| Compound | Space group | Method | Remark | Result | observed |
|---|---|---|---|---|---|
| CaMgCd2O4 | Cmmm | DFT (PBEsol) | - | effective mass of electrons 0.18 m₀ | - |
| Ti2SiGe | Pmmm | DFT (PBEsol) | without LO-TO splitting | ω$_{max}$(Γ) 368 cm^-1 | - |
| L12 Fe3Pt | Pm-3m | MS-B86bl | - | total magnetic moment per atom 2.25 μ_B/atom | saturation moment per atom = 2.2 μB (Cu3Au (L1_2) type, ordered, extrapolated to 0 K, magnetization) |
| hafnium tungsten niobium carbide (HfWNbC$_{3}$) | I4mm, No. 107 | DFT (PBEsol) | - | density of states within about 0.2 eV of the Fermi energy 0.384 states/eV per atom; polycrystalline shear modulus in the Voigt-Reuss-Hill approximation 206.2 GPa; isotropic Young's modulus in the Voigt–Reuss–Hill (VRH) scheme 507.8 GPa; C$_{11}$ 573.6 GPa; C$_{12}$ 247.9 GPa; C$_{13}$ 123.4 GPa | - |
| TaGeSi | F222, No. 22 | LDA (VWN) | - | density of states within about 0.2 eV of the Fermi energy 0.291 states/eV per atom | - |
| ordered HgS$_{0.6}$Te$_{0.4}$ | I$\bar{4}$m2, No. 119 | DFT (r2SCAN) | - | D$_{calc}$ 7.607 g/cm³; average nearest-neighbor distance ⟨d$_{NN}$⟩ 2.660 Å; unit-cell parameter a 4.412 Å; cell length c 30.37 Å; average distance from the Hg site to its 4 nearest neighbors 2.683 Å | - |
| intermetallic LaAg$_{4}$In | Cmmm, No. 65 | PET-OMAD-S (machine-learned potential) | - | E$_{form}$ -0.23 eV per atom | - |
| CsHS | P2$_{1}$/m, No. 11 | DFT (r2SCAN) | - | mean high-frequency relative permittivity 2.688; long-wavelength index of refraction (isotropic average) 1.640 | - |
| TiCoPtAl | I-4m2 | EAM (force field) | doubtful: it relaxed to a cell whose proportions differ from the given one's by over 8%; without LO-TO splitting | ω$_{max}$(Γ) 318 cm^-1 | - |
| zirconium titanium nitride (ZrTi$_{2}$N) | C2/m, No. 12 | hybrid DFT (HSE06) | - | calculated E$_{gap}$ 0.00 eV | - |
| BiSeI | P6$_{3}$mc, No. 186 | SCAN+rVV10 | - | volume 34.7 Å^3/atom | BiSeI (Pnma): volume = 32.34 Å³/atom (293 K, diffraction) |
| BaCaIn2N2 | Imma | hybrid DFT (HSE06) | - | density of states within about 0.4 eV of the Fermi energy 0.143 states/eV per atom | - |